Simulation summary

Calculations on AsH₄P₃Ra₄ (#160) with r2SCAN meta-GGA yield a lattice parameter a of 10.23 Å, a lattice constant c of 10.99 Å, a ρ of 5.385 g/cm³ and a mean nearest-neighbour distance of 1.965 Å. Experiment gives unstrained Pb2Y (Cmcm) a volume of 27.77 Å³/atom (diffraction). With r²SCAN+SOC, we obtain for Pb₂Y (#63) (+1.5% equibiaxial strain in (100)) a cell volume per atom of 29 Å3/atom. With HSE06 hybrid DFT, we obtain for VW₂ (#12) an electronic density of states near the Fermi level (within about 0.2 eV) of 0.443 states/eV per atom. Calculations on S₂V (#160) (ε_[11̄00] = -3.6%, uniaxial) with PBEsol+SOC yield an electronic density of states near the Fermi level (within about 0.2 eV) of 0.641 states/eV per atom, a maximum site-projected spin moment of 0.611 μ_B and a maximum magnitude of the site-projected orbital moment of 0.001 μ_B.